Computed values

## MgCu2-type SrAl2 (Fd-3m)
MACE-MPA-0 (machine-learned potential) results
volume: 23.6 Å³/atom

## AlBP2 (P-4m2), -0.75% biaxial strain in the (110) plane
PBEsol results
volume: 15.5 Å³/atom

## rock-salt SrTe (Fm-3m, No. 225)
PW91 results
volume: 37.9 Å³/atom

## cubic ScN, biaxially strained by -1.2% in the (001) plane
AM05 results
volume: 11.0 Å³/atom
measured: unstrained ScN (Fm-3m): volume = 10.94 Å³/atom (diffraction)

## RhRu5 (P-6m2)
PET-MAD-S 1.6 (machine-learned potential) results
volume: 13.5 Å³/atom

## Au2S (Pn-3m, No. 224), biaxially strained by +2% in the (001) plane
MACE-MPA-0 (machine-learned potential) results
volume: 25.1 Å³/atom
measured: unstrained Au2S (Pn-3m): volume = 21.09 Å³/atom (diffraction)

## NaTaN2 (R-3m, No. 166)
r²SCAN results
volume: 11.9 Å³/atom

## ScCuSn (F-43m, No. 216)
PET-OMAD-S (machine-learned potential) results
volume: 19.4 Å³/atom